Calculations on C8O4Te2 (space group Pnnm) (+1% biaxial strain in the (001) plane) with HSE06+D3 (remark: doubtful: two programs disagree under rVV10) yield a lattice constant b of 8.953 Å.
With DFT-r2SCAN, we obtain for tetragonal Mn₃RhTi₄ (space group P4/mmm, tetragonal) (-3% uniaxial strain along [110]) (remark: doubtful: the average over energy may be far from the value at the Fermi level itself, and can even change the other way) a density of states within about 0.2 eV of the Fermi level of 0.801 states/eV per atom.
With DFT-r2SCAN, we obtain for orthorhombic NbO₄Sc (space group Cmmm, orthorhombic) (+1.6% uniaxial strain along [100]) a calculated band gap of 2.30 eV. As measured, unstrained NbO4Sc (monoclinic wolframite-type, P2/c) has a band gap of 4.8 eV (powder, UV-vis diffuse reflectance).
Calculations on ZnCd4S4Se (space group P1) (-0.5% uniaxial strain along [010]) with Stillinger-Weber (force field) yield a volume of 24.3 Å³/atom.
With DFT-r2SCAN, we obtain for trigonal HfN₂Zr (space group P3m1, trigonal) a density of states within about 0.4 eV of the Fermi level of 0.291 states/eV per atom.
With GAM, we obtain for orthorhombic FeNi₃ (space group Pmmn, orthorhombic) (-3% biaxial strain in the (001) plane, other dimensions held) a calculated band gap of 0.00 eV.
With AM05, we obtain for tetragonal HgMoZr₂ (space group P4/mmm, tetragonal) a density of states within about 0.2 eV of the Fermi level of 0.811 states/eV per atom and a mean Fermi velocity of 3.718 10⁵ m/s.
Calculations on orthorhombic Pb₃SSeSnTe₂ (space group Pmm2, orthorhombic) (-1.6% biaxial strain in the (001) plane) with DFT-HSE06 (remark: doubtful: the cells may differ in a second way, such as a distortion that only some of them made, so their differences needn't come from the stated change) yield a calculated smallest direct gap of 0.367 eV.
Calculations on orthorhombic Ag₂U (space group Cmcm, orthorhombic) with SevenNet-0 (machine-learned potential) (remark: without LO-TO splitting) yield a top optical phonon of 176 cm-1.
Calculations on kesterite Cu2ZnGeS4 (space group I-4) (-3% uniaxial strain along [110], other dimensions held) with DFT-r2SCAN yield an onset of strong absorption (10 per μm) of 1.923 eV, a reflectance at 589 nm of 30.59 %, a refractive index at 589 nm of 3.239, an extinction coefficient at 589 nm of 0.835, a refractive index at 193 nm of 2.724 and an extinction coefficient at 193 nm of 1.389. Experiment gives unstrained Cu2ZnGeS4 (I-4) a refractive index of 2.65 (at 886 nm, variable-angle spectroscopic ellipsometry).
With DFT-r2SCAN, we obtain for Mn2SiGe (space group P21) (+0.8% biaxial strain in the (001) plane) a density of states within about 0.2 eV of the Fermi level of 0.384 states/eV per atom, a spin polarisation near the Fermi level of -22.79 % and a largest spin moment on one atom of 2.487 μB.
With AM05, we obtain for tetragonal CuPdV₂ (space group P4/mmm, tetragonal) a volume of 12.8 Å³/atom.
With DFT-PBEsol, we obtain for rhombohedral Bi₂MgSn₂ (space group R3̄m, rhombohedral) a bulk modulus of 43 GPa.
Calculations on rhombohedral C₅CrHfTi₃ (space group R3m, rhombohedral) (-0.75% biaxial strain in the (0001) plane) with DFT-PBEsol yield a density of states within about 0.2 eV of the Fermi level of 0.282 states/eV per atom, an energy relative to the unstrained cell of 2.055 meV/atom and a mean in-plane stress, positive in tension of -4.211 GPa.
With DFT-r2SCAN, we obtain for TaMoIr2Co4 (space group Amm2) a bulk modulus of 261 GPa.
With rVV10, we obtain for orthorhombic CsH₄MgRb (space group Cmcm, orthorhombic) a calculated band gap of 3.02 eV.